First-principles data

At the r2SCAN meta-GGA level, Ti₃ZrN₄O₂ (Cm) (remark: doubtful: the cell and its end members may not have kept one structure) shows an energy of mixing ΔE_mix (reference states: Ti₂N₂O and Zr₂N₂O, both in space group C2/m) of -3.783 meV atom⁻¹.

According to HSE06 hybrid DFT, HgGa4Sb4Te (R3m) (-1% uniaxial strain along [11-20]) has an atomic volume of 29.9 Å^3/atom.

At the r2SCAN meta-GGA level, the Ca-Mg-In-Zn compound Ca₂Mg₃InZn₆ (I4mm) (remark: doubtful: the cell and its end members may not have kept one structure) shows an energy of mixing ΔE_mix (reference states: CaMg₂Zn₃ and CaIn₂Zn₃, both in space group P4/mmm) of -3.168 meV atom⁻¹.

According to DFT (PBEsol), high-pressure clinoenstatite (MgSiO₃) (-0.75% (001) biaxial strain) (remark: without LO-TO splitting) has a maximum zone-center phonon frequency (no LO-TO splitting) of 1054 1/cm. As measured, unstrained MgSiO3 (R-3) has a highest zone-centre phonon of 802 cm⁻¹ (powder, 293 K, Raman spectroscopy).

According to HSE06 hybrid DFT, lead tin selenide (Pb₃SnSe₄) (R3̄m) (-1% (0001) biaxial strain) has a theoretical minimum direct band gap of 0.426 eV, an E_strained − E_unstrained of 1.405 meV atom⁻¹ and an average in-plane stress (σ_xx + σ_yy)/2 (tensile > 0) of -0.790 GPa.

According to HSE06 hybrid DFT, the Zr-Pd-Hg compound Zr₄PdHg (P4/mmm) (remark: without LO-TO splitting) has a maximum zone-center phonon frequency (no LO-TO splitting) of 222 1/cm.

At the HSE06 hybrid DFT level, Zn₄BeSeTe₄ (Imm2) (+1% (100) biaxial strain) shows a theoretical minimum direct band gap of 2.276 eV.

According to DFT (PBEsol), the Au-Ni-In compound Au₂NiIn (I4/mmm) has a DOS within ~0.2 eV of E_F of 0.479 states/eV per atom, a ⟨v_F⟩ of 7.824 10⁵ m/s, an intraband plasma frequency ω_p (isotropic average) of 7.084 eV, a basal-plane Drude plasma energy ħω_p of 7.027 eV, an unscreened plasma frequency along c of 7.194 eV and a ρ × λ (directional average) of 7.946 10⁻¹⁶ Ω m².

According to r²SCAN+rVV10, NbF4 (I4/mmm) has a lowest zone-center optical phonon frequency (negative if imaginary) of 80.61 1/cm.

At the QSGW level, H (Pa3̄) (at 3 GPa) shows a theoretical minimum direct band gap of 16.11 eV. In the lab, H2 (solid, P63/mmc) at ambient pressure shows a band gap of 15.0 eV (solid molecular hydrogen).

According to PET-OMAD-S (machine-learned potential), the Ti-Co-Ir-Al compound Ti₃CoIr₂Al₆ (Cmmm) (at 5 GPa) (remark: without LO-TO splitting) has a maximum zone-center phonon frequency (no LO-TO splitting) of 372 1/cm.

According to HSE06 hybrid DFT, the Zr-In-Al compound Zr₂InAl (P4/mmm) (+1% biaxial strain in (100), no Poisson relaxation) has a theoretical bandgap energy of 0.00 eV.